* HgO<sub>3</sub>Zn<sub>2</sub> in R3, no. 146, +1.2% equibiaxial strain in (0001): vdW-DF-C09 strain energy E<sub>s</sub> 1.509 meV per atom, average of the two in-plane principal stresses (tension taken as positive) 1.429 GPa
* C<sub>2</sub>SiSn in P3m1, no. 156, uniaxial [1-100] strain of +1.5%: GGA-PBEsol calculated E<sub>g</sub> 0.81 eV
* Al<sub>2</sub>CaHfO<sub>6</sub> in R32, no. 155: HSE06@PBE calculated direct gap E<sub>g</sub>,dir 5.746 eV
* Al<sub>2</sub>Ga<sub>3</sub>Sb<sub>5</sub> in R3m, no. 160, uniaxial [1-100] strain of +3%: GGA-PBEsol cell volume per atom 29.3 A^3/atom
* AsGa<sub>4</sub>N<sub>2</sub>P in P-42m, no. 111: GGA-PBEsol cell volume per atom 15.9 A^3/atom
* Al<sub>3</sub>Co in P4/mmm, no. 123, uniaxial [100] strain of -1.2%: GGA-PBE cell volume per atom 14.1 A^3/atom
* Ge<sub>2</sub>Si<sub>2</sub>VW in P4mm, no. 99: LDA (remark: doubtful: it includes the strain energy of another functional's geometry) formation enthalpy -0.28 eV atom⁻¹
* Al<sub>4</sub>AuCu in Cccm, no. 66: r²SCAN DOS within ~0.4 eV of E<sub>F</sub> 0.332 states/eV per atom
* defect chalcopyrite CdGa<sub>2</sub>Se<sub>4</sub>, -2% equibiaxial strain in (001): r²SCAN m<sub>e</sub>* 0.17 m_e; vs expt.: unstrained CdGa2Se4 (I-4): electron mass 0.14 m_e (single crystal, 13 K, analysis of measured exciton spectra)
* ilmenite-type MgO<sub>3</sub>Ti: GGA-PBE (remark: doubtful: it includes the strain energy of another functional's geometry) formation enthalpy -2.93 eV atom⁻¹; vs expt.: formation enthalpy -1570 kJ/mol (298 K, Kubaschewski's thermochemical tables)
* VMoSiN in R3m, at 1.5 GPa: GGA-PBEsol DOS within ~0.2 eV of E<sub>F</sub> 0.684 states/eV per atom, average electron speed at the Fermi level 3.211 10⁵ m/s
* AlGa<sub>3</sub>N<sub>4</sub> in Pm, no. 6, -3% equibiaxial strain in (001): PBE0@PBE calculated E<sub>g</sub> 4.37 eV; vs expt.: AlGa3N4 (alloy, P63mc): band gap 3.95 eV (film, 106 nm, 300 K, spectroscopic ellipsometry)
* Bi3SbTe6, sheet, +2% uniaxial strain along a shortest lattice vector, other dimensions held: rev-vdW-DF2 calculated E<sub>g</sub> 0.72 eV
* C14 Laves phase Fe<sub>2</sub>Nb, spin-restricted: GGA-PBE DOS within ~0.4 eV of E<sub>F</sub> 1.504 states/eV per atom, E − E<sub>FM</sub> (reference started ferromagnetic) 19.17 meV per Fe atom
* C<sub>3</sub>Ga<sub>3</sub>Sc in P-6m2, no. 187: LDA (remark: without LO-TO splitting) highest-frequency Γ mode without LO–TO splitting 626 1/cm
* YSb in P63/mmc: PET-OMat-S (machine-learned potential) Voigt–Reuss–Hill shear modulus 34.83 GPa, polycrystalline Young's modulus (Hill) 86.90 GPa, total energy with respect to the NaCl-type structure 75.66 meV per atom, ν<sub>VRH</sub> 0.247, aggregate compressional wave velocity V<sub>P</sub> 4.283 km/s, transverse elastic wave velocity in the polycrystal 2.481 km/s
* C, two-dimensional (2D) nanosheet, strained +4.8% along both in-plane axes: LCBOP (force field) strain energy E<sub>s</sub> 126.3 meV per atom, average in-plane stress (tensile positive) 13.96 N/m
* Co<sub>4</sub>GeSi<sub>3</sub> in R3, no. 146, (0001) plane strained biaxially by +1.5%, remaining dimensions unchanged: GGA-PBEsol strain energy E<sub>s</sub> 7.773 meV per atom, average of the two in-plane principal stresses (tension taken as positive) 7.225 GPa
* AlS<sub>8</sub>V<sub>4</sub> in F-43m, no. 216: r²SCAN (remark: doubtful: it includes the strain energy of another functional's geometry) formation enthalpy -1.24 eV atom⁻¹
* rutile O<sub>2</sub>Sn, (001) plane strained biaxially by +1.5%, remaining dimensions unchanged: PET-MAD-S 1.6 (machine-learned potential) (remark: without LO-TO splitting) highest-frequency Γ mode without LO–TO splitting 724 1/cm; vs expt.: unstrained O2Sn (rutile, P42/mnm): highest zone-centre phonon 777 cm⁻¹ (single crystal, B2g mode)
* α-AlLiO<sub>2</sub> in R-3m, no. 166: PBE+D4 calculated direct gap E<sub>g</sub>,dir 6.535 eV
* MgO<sub>6</sub>Sb<sub>2</sub> in P-42<sub>1</sub>m, no. 113: HSE06 calculated direct gap E<sub>g</sub>,dir 1.759 eV; vs expt.: MgO6Sb2 (P42/mnm): band gap 4.05 eV (powder, UV-vis diffuse reflectance)
* PbCl2, sheet: RPBE ionization energy 7.37 eV
* GaTe, two-dimensional (2D) nanosheet: GGA-PBE electron affinity (EA) 3.88 eV
* Mn<sub>3</sub>NSn in Pm-3m, no. 221: revPBE magnetization M 0.52 μB/atom; vs expt.: Mn3NSn (perovskite, Pm-3m): saturation moment per atom 0.396 μB (ferromagnetic, per Mn atom)
* HfTaO4 in P4/mmm: GGA-PBE calculated E<sub>g</sub> 0.00 eV
* Al<sub>2</sub>Ga in I4/mmm, no. 139, uniaxial [100] strain of +1.6%: SCAN (remark: doubtful: the k-mesh, or the interpolation on it, may be too coarse) DOS within ~0.2 eV of E<sub>F</sub> 0.341 states/eV per atom, average electron speed at the Fermi level 13.65 10⁵ m/s
* Cl<sub>6</sub>K<sub>3</sub>MnNa in R-3c, no. 167, opposite spins on successive (0001) layers: r²SCAN calculated direct gap E<sub>g</sub>,dir 3.492 eV
* CGe<sub>7</sub> in Amm2, no. 38: rev-vdW-DF2 DOS within ~0.2 eV of E<sub>F</sub> 0.130 states/eV per atom
* HgMn<sub>3</sub>Te<sub>4</sub> in P-3m1, no. 164, in the ferromagnetic phase: LDA DOS within ~0.4 eV of E<sub>F</sub> 0.712 states/eV per atom, spin polarisation of the electronic states near the Fermi level -11.07 %, maximum site-projected spin moment 3.557 μB
* In2Al2AsSb3 in Pmm2: PET-OMAD-S (machine-learned potential) Debye temperature from elastic constants 232.8 K
* RuCuAl in F-43m: GGA-PBE formation enthalpy 0.21 eV atom⁻¹